First-principles data

crystal; symmetry; case; method; cell volume per atom [Å3/atom]; observed
CsTlAl₂O₄; No. 146; -; r2SCAN; 16.0; -
Li₄GeSe₄; No. 23; -; HSEsol; 21.8; -
Ni₇O₈; No. 212; -; r2SCAN+U; 9.5; -
SmRh₃; No. 166; -; PBE; 17.8; -
Na2MgIn2S5; R3m; -; r2SCAN+rVV10; 20.3; -
Na3Sb; Cmcm; -; PBE; 30.3; Na3Sb (P63/mmc): volume 29.48 Å³/atom (diffraction)
Li3VS4; I-42m; -; r2SCAN; 19.6; -
CsAgRe₂O₈; No. 164; -; HSE06; 22.7; -
Na₅Co₂F₁₂; No. 1; -; r2SCAN+U; 12.7; -
ThCoAl; No. 62; non-spin-polarized; r2SCAN; 18.8; -
Zr₂TiI₆; No. 11; -; r2SCAN+rVV10; 32.2; -
Hf₂TaB₄N; No. 194; -; r2SCAN; 10.0; -
TlFeCrF6; I-4m2; -; r2SCAN+U; 14.5; -
ScPdGa₄; No. 63; -; r2SCAN; 17.1; -
B1 lanthanum bismuthide; -; non-spin-polarized; r2SCAN; 37.0; -
B₅C₂N₅; No. 38; -; r2SCANh; 9.4; -
CsMn₄AsSe₃; No. 38; -; r2SCAN+rVV10; 29.0; -
Ir₂CdB₂; No. 70; -; PBE; 14.2; -
Lu₂Co₁₁Zn₆; No. 166; -; r2SCAN; 13.4; -
Cs₂CrGeCl₆; No. 139; -; r2SCAN+U+rVV10; 27.4; -
SrOsH₈; No. 68; -; PBE; 9.6; -
cesium lithium tungstate; No. 216; -; PBE; 22.4; -
Ti3O5; C2/m; -; r2SCAN; 10.8; volume 10.93 Å³/atom (diffraction)
Ti4H7; P-43m; -; r2SCAN; 7.6; -